DFT results

Within r²SCAN, SrAgAuAl₃ [No. 194] is found to have a V/N of 20.0 Å³ per atom. fluorite-type SrCl₂ [No. 225] was studied in r²SCAN, where its V/N equals 28.5 Å³ per atom. Measurements on it find a volume of 28.30 Å³/atom (diffraction).